Computed values

compound, space group, system, method, remark, result, measured
PtCoFe, I4mm, "(110) slab, 7.6 Å slab", GGA-PBEsol, -, average nearest-neighbor distance 2.416 Å; slab thickness d between the centres of the outermost atoms 5.699 Å; minimum interatomic distance 2.294 Å, -
Ni2Pt5Co2Fe, P4/mmm, "(110) slab, 3.8 Å slab", GGA-PBEsol, -, average DOS within approximately ±0.2 eV of the Fermi level 1.390 states/eV per atom; spin polarization around the Fermi energy -54.14 %; maximum spin magnetic moment on a single atom 3.129 Bohr magnetons, -
GaMg4Ba5, P4/mmm, "(101) slab, 8.1 Å slab", r²SCAN+SOC, doubtful: it includes the strain energy of another functional's geometry, surface energy σ 0.47 J/m2, -
In4SnMnS8, R3m, "neutral missing S atom (next to 4 In), supercell of 28 atoms", GGA-PBEsol, not the ground state, average DOS within approximately ±0.4 eV of the Fermi level 0.267 states/eV per atom; spin polarization around the Fermi energy -56.89 %; net spin magnetisation per cell 2.229 Bohr magnetons; maximum spin magnetic moment on a single atom 1.559 Bohr magnetons, -
Mg2NaRbP2, P4mm, "neutral missing Na atom, supercell of 24 atoms", HSE, -, calculated widest band gap in the vicinity of the Fermi level 1.777 eV; calculated energy gap between occupied and unoccupied states 0.000 eV; maximum spin magnetic moment on a single atom 0.090 Bohr magnetons, -
PtIrSi, F-43m, "Bi atom occupying a Si lattice site, substituted fraction x = 1/8", r²SCAN, -, a-axis lattice constant 5.720 Å; average distance from the impurity site to the 8 nearest atoms 2.629 Å; relative variation of the volume per atom 4.454 %, -
HgCdSTe, I212121, "Al atom occupying a Hg lattice site, substituted fraction x = 1/8", r²SCAN+SOC, doubtful: it includes the strain energy of another functional's geometry, substitutional energy -0.84 eV, -
Cd3Zn3B2P2O14, P1, -, optB88-vdW, -, calculated energy band gap 2.77 eV, -
GaAl2InBP5, Cm, -, r²SCAN, doubtful: it includes the strain energy of another functional's geometry, ΔH_f -0.35 eV/atom, -
Sc2La2O4SeS, Amm2, -, HSE, -, average distance from S to its 21 nearest neighbors 3.540 Å, -
AlGa4P3As2, R3m, "Si atom occupying a Ga lattice site (site 1 of 4), substituted fraction x = 1/16", HSE, -, calculated widest band gap in the vicinity of the Fermi level 1.668 eV; calculated energy gap between occupied and unoccupied states 0.000 eV, -
wurtz-stannite GaCd2AgS4, -, "Ti atom occupying a Ga lattice site, substituted fraction x = 1/4", HSE, -, calculated widest band gap in the vicinity of the Fermi level 1.530 eV; calculated energy gap between occupied and unoccupied states 1.530 eV; net spin magnetisation per cell 1 Bohr magnetons; maximum spin magnetic moment on a single atom 0.833 Bohr magnetons, "undoped GaCd2AgS4 (Pmn21): band gap 2.28 eV (single crystal, 297 K, optical absorption edge)"
Al2PtRh2IrMn2, P-4m2, -, r²SCAN, -, calculated energy band gap 0.00 eV, -
ytterbium trialuminide, -, "(311)-oriented film, ≈8 Å thick, Al → Pb substitution at the outermost Al sites", LDA, -, workfunction 3.91 eV, -
RhIrLa2B2N2, P-4m2, "(001) slab, 22.5 Å slab", r²SCAN, -, workfunction 1.83 eV, -
silver gallium disulfide, I4/mcm, -, GGA-PBEsol, -, spectral reflectance at 589 nm 30.48 %; real part of the complex refractive index at 193 nm 2.178; extinction coefficient k at 193 nm 2.087, "AgGaS2 (chalcopyrite, I-42d): refractive index 2.32"
Bi2AsS, R-3m, "(11-20) slab, 4.0 Å slab", GGA-PBEsol, -, surface energy σ 0.30 J/m2, -
Mg2CuAs2O8, P-1, "(001) surface, 18.6 Å film", PBEsol+DMFT, -, calculated energy band gap 3.77 eV, -
Ge2SeTe, R3m, "(11-20) slab, 4.1 Å slab", GGA-PBEsol, -, E_vac − E_CBM 4.08 eV, -
Sc5Ga2Si, Fmmm, "neutral Ga-on-Sc antisite (14-fold site), 32-atom cell, from the pure elements", r²SCAN, -, energy of formation 0.17 eV, -
Zn6Au2Pd, C2/m, "(100) slab, 12.5 Å slab", HSE, -, average DOS within approximately ±0.2 eV of the Fermi level 0.272 states/eV per atom, -
Zn7CuBa2, P-4m2, -, GGA-PBEsol, doubtful: it relaxed to a cell whose proportions differ from the given one's by over 8%, ΔH_f -0.13 eV/atom, -
SnHfS4, Imma, "In atom occupying a Hf lattice site, substituted fraction x = 1/4", optB88-vdW, -, calculated widest band gap in the vicinity of the Fermi level 0.462 eV; calculated energy gap between occupied and unoccupied states 0.000 eV, -
MgZn5O6, C2/m, -, GGA-PBEsol, -, lowest zone-centre optic mode frequency (negative when imaginary) 118.6 1/cm, -
dipotassium polonide, Fm-3m, "(111) slab, 9.6 Å slab", r²SCAN, -, E_vac − E_CBM 1.47 eV, -
CuNi2, C2/c, "(001) slab, 4.0 Å slab", r²SCAN+rVV10, -, average DOS within approximately ±0.2 eV of the Fermi level 0.894 states/eV per atom; spin polarization around the Fermi energy -63.51 %; maximum spin magnetic moment on a single atom 0.816 Bohr magnetons, -
IrFeRuSi, F-43m, -, GGA-PBEsol, -, bulk modulus B_0 275 GPa, -
ZnHg5SeTe5, P1, "Sb atom occupying a Te lattice site (site 4 of 5), substituted fraction x = 1/15", r²SCAN, -, substitutional energy 1.08 eV, -
Rh2NpGe2, I4/mmm, "(100) slab, 6.1 Å slab", GGA-PBEsol, -, surface energy σ 1.85 J/m2, -
Ge6SSe3Te2, P1, "Sb atom occupying a Te lattice site (site 2 of 2), substituted fraction x = 1/8", HSE, -, substitutional energy 0.70 eV, -
Ti5InBi2, I4/mcm, -, HSE, -, average DOS within approximately ±0.4 eV of the Fermi level 0.596 states/eV per atom, -
InTlBr3, R3, -, DD-r²SCANH, -, calculated widest band gap in the vicinity of the Fermi level 3.028 eV; calculated energy gap between occupied and unoccupied states 3.028 eV, -